DFT results

## Zn2Te3O8 in C2/c
r2SCANh results
remark: of the electrons alone, at long wavelengths
refraction index: 1.96
birefringence Δn: 0.231

## sodium ditungstate in Cmce
DFT-LDA results
remark: of the electrons alone, at long wavelengths
refraction index: 1.84
birefringence Δn: 0.226

## lithium iodide in Fm-3m, r2SCAN+rVV10 optimized structure
r2SCAN with spin-orbit coupling, by independent particles and with the shift to HSE06's gap, at 589 nm results
refraction index: 2.09
birefringence Δn: 0.000
observed: refractive index 1.955 (at 589 nm, 298 K)

## alpha-tellurium dioxide
r2SCAN0 results
remark: of the electrons alone, at long wavelengths
refraction index: 2.09
birefringence Δn: 0.117
observed: refractive index 2.35, size of the birefringence 0.16 (paratellurite, single crystal, at 589 nm)

## inverse spinel cobalt gallate in Imma
HSEsol results
remark: of the electrons alone, at long wavelengths
refraction index: 1.98
birefringence Δn: 0.0211
observed: CoGa2O4 (spinel, Fd-3m): refractive index 1.98 (single crystal, at 800 nm, ellipsometry)

## montebrasite (LiAlPO5H), structure relaxed with r2SCAN+D4
r²SCAN results
remark: of the electrons alone, at long wavelengths
refraction index: 1.63
birefringence Δn: 0.0289
observed: refractive index 1.636 (montebrasite, at 589 nm, greatest principal value)

## sodium iodide in Fm-3m, r2SCAN+rVV10 optimized structure
r²SCAN results
remark: of the electrons alone, at long wavelengths
refraction index: 1.79
birefringence Δn: 0.000
observed: refractive index 1.77 (single crystal, at 589.3 nm)

## t-zirconium dioxide
revPBE results
remark: of the electrons alone, at long wavelengths
refraction index: 2.33
birefringence Δn: 0.176
observed: ZrO2 (baddeleyite, P21/c): size of the birefringence 0.07 (greatest minus least index); ZrO2 (tetragonal, P42/nmc): refractive index 2.05 (film, visible region, approximate)

## bismuthinite (bismuth(III) sulfide) in Pnma, r2SCAN+rVV10 optimized structure
r2SCAN+rVV10 with independent particles and r2SCAN+rVV10's gap results
remark: at long wavelengths
refraction index: 3.57
birefringence Δn: 0.312

## cristobalite-type boron phosphate in I-4
r2SCAN+D3 results
remark: of the electrons alone, at long wavelengths
refraction index: 1.60
birefringence Δn: 0.00764
observed: refractive index 1.597 (high-cristobalite type, at 589 nm, mean index), size of the birefringence 0.0052 (at 1014 nm)

## rock-salt RbBr in Fm-3m
revPBE results
remark: of the electrons alone, at long wavelengths
refraction index: 1.52
birefringence Δn: 0.000
observed: refractive index 1.532 (at 2000 nm)

## zinc-blende gallium arsenide
PBE0 results
remark: of the electrons alone, at long wavelengths
refraction index: 3.27
birefringence Δn: 0.000
observed: refractive index 3.3 (298 K)

## wurtzite beryllium oxide in P63mc
r2SCAN+D3 results
remark: of the electrons alone, at long wavelengths
refraction index: 1.72
birefringence Δn: 0.0160
observed: refractive index 1.72 (hexagonal, at 589 nm), size of the birefringence 0.015 (bromellite, at 589 nm)

## B1 strontium sulfide
r2SCANh results
remark: of the electrons alone, at long wavelengths
refraction index: 2.04
birefringence Δn: 0.000
observed: refractive index 2.107 (at 589 nm, tabulated sodium D-line value)

## spinel cadmium chromium selenide in Fd-3m
PBE+D3 results
remark: D3 may have made this false; of the electrons alone, at long wavelengths
refraction index: 3.55
birefringence Δn: 0.000
observed: refractive index 3.02 (spinel, 298 K)

## Ga2BaGe2O8 in P21/c
HSE results
remark: of the electrons alone, at long wavelengths
refraction index: 1.65
birefringence Δn: 0.0221